DFT results

crystal & space group & case & measured & functional & remark & result \\
\hline
Ac2ZnSn & Fm-3m & +1% biaxial strain in the (001) plane & - & MACE-MPA-0 (machine-learned potential) & - & volume per atom 32.8 A^3/atom \\
emplectite CuBiS₂ & - & +3.6% biaxial strain in the (001) plane & unstrained CuBiS2 (Pnma): volume = 21.85 Å³/atom (diffraction) & GGA-PBE & - & volume per atom 23.1 A^3/atom \\
Zr2GeO6 & Immm & - & - & SevenNet-0 (machine-learned potential) & - & ΔHf -2.52 eV/atom \\
TiTa2NbC4 & C2/m & +2% uniaxial strain along [100], other dimensions held & - & r²SCAN & - & mean density of states in a window of roughly ±0.2 eV centred on EF 0.314 states/eV per atom; strain energy per atom 7.594 meV atom⁻¹; uniaxial stress (tension positive) 11.03 GPa \\
PbSi₂CGe₂ & P3m1 & on the lattice of HfSi2CGe2 & - & GGA-PBE & - & mean density of states in a window of roughly ±0.2 eV centred on EF 0.265 states/eV per atom \\
TaGe & F4̄3m & - & - & PET-OMat-S (machine-learned potential) & without LO-TO splitting & highest-frequency Γ mode without LO–TO splitting 232 cm-1 \\
BaSrHf2O6 & Pmm2 & - & - & MACE-MPA-0 (machine-learned potential) & - & ΔHf -3.53 eV/atom \\
MnVAsP & P3m1 & at 1.5 GPa & - & GGA-PBEsol & - & relative volume change -1.087 % \\
ordered Sb₂S₁.₅Se₁.₅ & - & free-standing 2D crystal, -1% biaxial strain in its plane & - & GGA-PBE & doubtful & longest Sb–neighbour distance in the first coordination sphere 3.243 Å \\
orthorhombic tridymite (SiO₂) & C222₁ & -2% biaxial strain in the (001) plane & unstrained SiO2 (phase not stated): band gap = 9.0 eV (300 K) & HSE & - & calculated bandgap energy 7.35 eV \\
CoCuC₂ & Amm2 & at 4.5 GPa & - & GGA-PBE & doubtful: the run may have ended in a false, metastable or unconverged electronic or spin state & length of lattice vector a 2.512 Å; b-axis lattice constant 3.745 Å; unit cell dimension c 7.060 Å; density ρ 7.327 g cm⁻³; average nearest-neighbor distance 1.719 Å; min. C–1NN distance 1.468 Å \\
wurtzite AlSb & - & +1.6% biaxial strain in the (0001) plane & unstrained AlSb (F-43m): refractive index = 3.2 (optical region); unstrained AlSb (cubic, F-43m): electronic permittivity = 10.2 & GGA-PBEsol & doubtful & ε∞ (isotropic average) 11.98; orientationally averaged refractive index in the long-wavelength limit 3.461 \\
CsTlTiBr6 & P3m1 & - & - & r²SCAN & - & hole eff. mass (directional harmonic avg.) 1.292 mₑ \\
Hf4Ni3Sb2As6 & P-4m2 & - & - & GGA-PBE & - & length of lattice vector a 3.921 Å; unit cell dimension c 17.57 Å \\
GaB₅N₃P₃ & P6̄m2 & at 2 GPa & - & rev-vdW-DF2 & - & hole eff. mass (directional harmonic avg.) 0.197 mₑ \\
ZrMnSn₂ & Pmm2 & no spin & - & GGA-PBEsol & - & mean density of states in a window of roughly ±0.4 eV centred on EF 1.050 states/eV per atom \\
CaCrCl5 & C2/c & no spin & - & GGA-PBE & doubtful: it includes the strain energy of another functional's geometry & energy relative to the FM-initialized state 2034 meV per Cr atom \\
GaN & P6₃/mmc & at 1.5 GPa & GaN (P63mc) at ambient pressure: volume = 11.52 Å³/atom (diffraction) & LDA & - & volume per atom 14.0 A^3/atom \\
Y₃Sc₂InN₆ & Cm & +3% shear strain between [100] and [010] & - & RPBE & - & calculated direct band gap 1.018 eV \\
CoNi₂CuAl₄ & Pmmm & - & - & SevenNet-l3i5 (machine-learned potential) & - & volume per atom 12.2 A^3/atom \\
AgInTe2 & I-42d & - & smallest direct gap = 1.12 eV (300 K, absorption) & HSE06@PBE & - & calculated direct band gap 0.855 eV \\
PtBi & Pm-3m & - & - & r²SCAN & doubtful: it includes the strain energy of another functional's geometry & structural energy difference relative to the P63/mmc form 301.0 meV atom⁻¹ \\
W₂Ti₂Se₇Te & P3m1 & - & - & r2SCAN+rVV10 & doubtful: it includes the strain energy of another functional's geometry & ΔHf -0.80 eV/atom \\
layered LiCoO2 & R-3m & - & volume = 8.04 Å³/atom (298 K, diffraction) & BLYP & - & volume per atom 8.6 A^3/atom \\
YGaAlN₃ & Cm & Cm order with 29% unlike pairs & - & PET-MAD-S 1.6 (machine-learned potential) & - & volume per atom 12.8 A^3/atom \\
ordered InCl₀.₅I₀.₅ & Amm2 & -1.5% uniaxial strain along [010] & - & LDA & - & hole eff. mass (directional harmonic avg.) 0.216 mₑ; strain energy per atom 0.339 meV atom⁻¹; uniaxial stress (tension positive) -0.236 GPa \\
PbZrO3 & Cmcm & +1.6% uniaxial strain along [100] & - & GGA-PBEsol & - & strain energy per atom 2.437 meV atom⁻¹; uniaxial stress (tension positive) 3.615 GPa \\
Ta₃VS₁₀ & Pmm2 & at 3 GPa & - & optB88-vdW & - & volume per atom 21.3 A^3/atom \\
A7 Sb & - & at 2 GPa & Sb (A7, R-3m) at ambient pressure: a = 4.307, c = 11.273 Å (299 K); Sb (grey, R-3m) at ambient pressure: density = 6.68 g/cm³ (293 K) & GGA-PBEsol & - & length of lattice vector a 4.289 Å; unit cell dimension c 10.81 Å; density ρ 7.044 g cm⁻³; average nearest-neighbor distance 2.917 Å; min. Sb–1NN distance 2.917 Å; longest Sb–neighbour distance in the first coordination sphere 2.917 Å \\
Ca2Hf2SnCl5 & Immm & - & - & GGA-PBE & doubtful: it includes the strain energy of another functional's geometry & ΔHf -1.33 eV/atom \\
HfNb₂Mo₃N₆ & P3m1 & -1.5% uniaxial strain along [1-100] & - & r²SCAN & - & mean density of states in a window of roughly ±0.4 eV centred on EF 0.373 states/eV per atom; strain energy per atom 2.882 meV atom⁻¹; uniaxial stress (tension positive) -6.163 GPa \\
Lu3Ni11B4 & P6/mmm & - & - & GGA-PBE & - & maximum spin magnetic moment on a single atom 0.000 μB \\